Within r2SCAN, RaPdF6 (space group R-3m) is found to have a volume of 15.3 Å^3/atom.
Within r2SCAN, potassium metasilicate (K2SiO3) (space group P21/c) is found to have a volume of 16.7 Å^3/atom. In experiments on it, the volume is 16.80 Å³/atom (diffraction).
Within r2SCAN+rVV10, Np3YTl4Se8 (space group R-3m) is found to have a volume of 29.7 Å^3/atom.
Within r2SCAN, IrCo3La2P4 (space group P-4m2) is found to have a volume of 15.5 Å^3/atom.
Within r2SCAN+U+rVV10, RhMn2I6 (space group C2/m) is found to have a volume of 32.6 Å^3/atom.
Within r2SCAN, ZnY6Se5 (space group C2/m) is found to have a volume of 24.3 Å^3/atom.
h-BN-type magnesium monoxide was studied in r2SCAN, where its volume equals 11.0 Å^3/atom. Experiment gives MgO (Fm-3m) a volume of 9.35 Å³/atom (300 K, diffraction).
C32H37BrO5 (space group P1) was studied in r2SCAN+rVV10, where its volume equals 8.9 Å^3/atom.